Calculated properties

Compound & Symmetry & Case & Method & Remark & Result & lab value \\
\hline
CoSnSi2 & P21/m & - & r2SCAN & - & crystallographic density D_x 5.81 g/cm3; energy relative to competing phases 71 meV/atom; atomization energy per atom 4.56 eV atom⁻¹; density of states at the Fermi energy 0.36 per eV per atom & - \\
BaMnO2 & I-42d & - & r2SCAN+U & - & mean atomic volume 16.8 A^3/atom & - \\
HgBeS2 & I-42d & - & G0W0 with the Wannier-Mott model (from r2SCAN) & with the binding by the Wannier-Mott model & calculated optical bandgap at the G0W0/BSE level 2.77 eV & - \\
NbCrP3 & Cmc21 & - & r2SCAN+rVV10 & - & formation enthalpy -0.61 eV atom⁻¹ & - \\
Ti2MoSn & Cmcm & - & r2SCAN & - & crystallographic density D_x 7.52 g/cm3; atomization energy per atom 4.94 eV atom⁻¹; density of states at the Fermi energy 0.338 per eV per atom & - \\
Ru2IrO5 & C2/c & compare: mixture & BEEF-vdW & - & DFT formation energy E_form (BEEF-vdW) -0.725 eV atom⁻¹; standard deviation σ_BEEF of the formation energy E_f 0.292 eV atom⁻¹; ensemble error estimate for the energy with respect to the mixture of competing phases 33 meV/atom; proportion of ensemble members predicting it to be more stable than the competing-phase mixture 0.00 % & - \\
DyVO4 (dysprosium vanadate) & Pbcn & - & HSE06 & 4f levels left out & calculated minimum vertical gap between the valence and conduction bands 4.44 eV & DyVO4 (I41/amd): band gap = 3.72 eV (powder, diffuse reflectance) \\
zavaritskite (bismuth oxide fluoride) & P4/nmm & - & r2SCAN & - & modulus of rigidity (G) 43 GPa; Young's modulus 117 GPa & - \\
Nb2Fe3Al & P63/mmc & - & r2SCAN & - & maximum local moment m_max 2.29 μ_B; magnetization 0.00 T; spin polarization ratio at the Fermi energy (absolute value) 0.00 %; energetic preference for ferromagnetism over the lowest-lying alternative ordering -31 meV per magnetic atom & - \\
C13H7N3Se & P21 & - & HSE06 & - & calculated energy gap 1.29 eV & - \\
LaScC2 & I-4 & - & r2SCAN+rVV10 & - & mean atomic volume 16.8 A^3/atom & - \\
InSiPS2 & P3m1 & - & r2SCAN+rVV10 & - & crystallographic density D_x 3.67 g/cm3; energy relative to competing phases 78 meV/atom; atomization energy per atom 3.95 eV atom⁻¹ & - \\
Sr2ScO3Cl & C2/m & - & HSE06 & - & calculated minimum vertical gap between the valence and conduction bands 5.63 eV & - \\
KNa2BiO4 & P2/c & - & r2SCAN+rVV10 & - & crystallographic density D_x 5.01 g/cm3; energy relative to competing phases 39 meV/atom; atomization energy per atom 3.64 eV atom⁻¹ & - \\
SrFe4V2O12 & R-3 & - & r2SCAN+U & - & maximum local moment m_max 3.90 μ_B; magnetization 0.00 T; energetic preference for ferromagnetism over the lowest-lying alternative ordering -130 meV per magnetic atom & - \\
LaAuS & Pnma & - & r2SCAN+rVV10 & - & magnetization M 0.00 μB/atom & - \\